{"compound": "2H-Si", "system": "under uniaxial strain of +2.4% in the [0001] direction", "method": "rSCAN", "cell volume per atom [Å3/atom]": 20.5, "lab value": "unstrained Si (Fd-3m): volume 20.02 Å³/atom (298 K, diffraction)"}
{"compound": "N₇Nb₅TaTi", "space_group": "I4mm", "system": "at p = 2 GPa", "method": "PW91", "cell volume per atom [Å3/atom]": 10.7}
{"compound": "cubic F₆K₂Si", "space_group": "Fm-3m", "system": "under uniaxial strain of -1.6% in the [001] direction", "method": "GGA-PBE", "cell volume per atom [Å3/atom]": 15.6, "lab value": "unstrained F6K2Si (Fm-3m): volume 14.99 Å³/atom (diffraction)"}
{"compound": "HfSi₄TiZr₂", "space_group": "Pmm2", "method": "PET-OMat-S (machine-learned potential)", "cell volume per atom [Å3/atom]": 17.3}